Computed values

CHGNet 0.3.0 (machine-learned potential) run on N5 Nb1 Ta4 [Amm2, No. 38], -2% isotropic strain within the (001) plane finished: volume = 10.9 Å3/atom
PBE+D3(BJ) run on VWSSe3 [P3m1] finished: near-Fermi-level density of states (DOS, window half-width ≈ 0.2 eV) = 0.229 states/eV per atom, spin polarization near the Fermi level = -21.94 %, maximum atom-resolved spin moment = 0.827 μ_B
GLLB-SC run on BaAl2ZrO6 [R32], at 2 GPa finished: theoretical smallest direct gap = 5.665 eV
PBE+U run on Cr1 Mg1 O6 Sr3 [C2/c, No. 15] finished: maximum atom-resolved spin moment = 2.060 μ_B
RPBE run on AsTaO4 [Cmmm] finished: m_e* = 0.35 m0
HSE06@PBE run on As1 F8 Ta1 [Cmmm, No. 65] finished: theoretical bandgap energy = 4.27 eV
PBEsol run on VF2 [P42/mnm], -0.5% biaxial strain in the (001) plane finished: volume = 12.1 Å3/atom; vs lab value: unstrained VF2 (P42/mnm): volume 12.44 Å³/atom (diffraction)
BLYP run on Ba1 Bi2 [Cmcm, No. 63] (remark: without LO-TO splitting) finished: highest-frequency Γ mode without LO–TO splitting = 95 cm⁻¹